Calculated properties

Task: estimate the PET-OMAD-S (machine-learned potential) result for LuPd2Si2 in I4/mmm.
Answer: atomic volume 16 Å3/atom

In the lab, Be (P63/mmc) shows a volume of 8.11 Å³/atom (diffraction).
Q: What does PBE+D3 give for hexagonal Be in P6_3/mmc, No. 194?
A: The atomic volume is 8 Å3/atom.

Measurements on CdPtF6 (R-3) find a volume of 13.82 Å³/atom (diffraction).
Task: estimate the DFT-PBEsol result for CdPtF6 in R-3.
Answer: atomic volume 14 Å3/atom

Experiment gives unstrained SnO2 (P42/mnm) a volume of 11.91 Å³/atom (diffraction).
Task: estimate the DFT-r2SCAN result for rutile SnO2 in P4_2/mnm, No. 136 (biaxial ε∥ = -2.4%, (001) plane).
Answer: atomic volume 12 Å3/atom

Experiment gives MgTe2 (Pa-3) a volume of 28.89 Å³/atom (diffraction).
Q: What does PET-OMAD-S (machine-learned potential) give for pyrite-type MgTe2?
A: The atomic volume is 29 Å3/atom.

When GaAs (F-43m) is measured, the volume is 22.59 Å³/atom (diffraction).
Task: estimate the PET-OMAD-S (machine-learned potential) result for zinc blende GaAs.
Answer: atomic volume 23 Å3/atom

Measurements on AuIn2 (Fm-3m) find a volume of 22.91 Å³/atom (diffraction).
Q: What does PBE+D3 give for AuIn2 in Fm-3m?
A: The atomic volume is 24 Å3/atom.

As measured, ZnSe (F-43m) at ambient pressure has a volume of 22.76 Å³/atom (diffraction).
Q: What does r2SCAN+D3(BJ) give for zinc-blende ZnSe in F-43m (at 1 GPa)?
A: The atomic volume is 22 Å3/atom.

Q: What does PET-OMAD-S (machine-learned potential) give for orthorhombic HfNbB4 in Pmmm, No. 47?
A: The atomic volume is 9 Å3/atom.

Q: What does revPBE give for trigonal NiCuSn2 in P-3m1, No. 164?
A: The atomic volume is 19 Å3/atom.

When CdSe (P63mc) is measured, the volume is 28.05 Å³/atom (diffraction).
Q: What does DFT-PBE give for cadmoselite (CdSe)?
A: The atomic volume is 30 Å3/atom.

Task: estimate the PET-OMAD-S (machine-learned potential) result for orthorhombic CSi3 in Fmm2, No. 42.
Answer: atomic volume 15 Å3/atom